First-principles data

Crystal & Space group & System & Functional & Remark & Work function φ [eV] & measured \\
\hline
PdNi5 & - & thin film exposing the (100) face, ≈8-Å-thick layer, film plane {110} in the underlying cubic frame, outermost Ni exchanged for Co & PBE & - & 3.9 & - \\
ThPd2H2 (11-20) surface & P6/mmm, hexagonal & d_slab = 9.2 Å & r2SCAN & - & 3.8 & - \\
tetragonal Ba-122 (101) surface & - & d_slab = 11.2 Å & PBEsol & doubtful: a missing or small moment may come from starting with too little spin, or none & 4.2 & BaFe2As2 (122-type iron arsenide, I4/mmm): work function 1.8 eV ((001) face, photoemission spectroscopy) \\
orthorhombic lithium magnesium nitride (001) surface & - & d_slab = 5.0 Å & PBE & - & 2.7 & - \\